Simulation summary

Calculations on CdHg2SeTe2 in Cm with PET-OMat-S (machine-learned potential) (remark: without LO-TO splitting) yield a highest phonon wavenumber at q = 0 (without LO–TO splitting) of 162 cm⁻¹. With PET-OMat-S+D3(BJ) (machine-learned potential), we obtain for MgTe in F-43m (-3.6% uniaxial strain along [001]) an average volume per atom of 32.8 A^3/atom. As measured, unstrained MgTe (P63mc) has a volume of 32.42 Å³/atom (diffraction).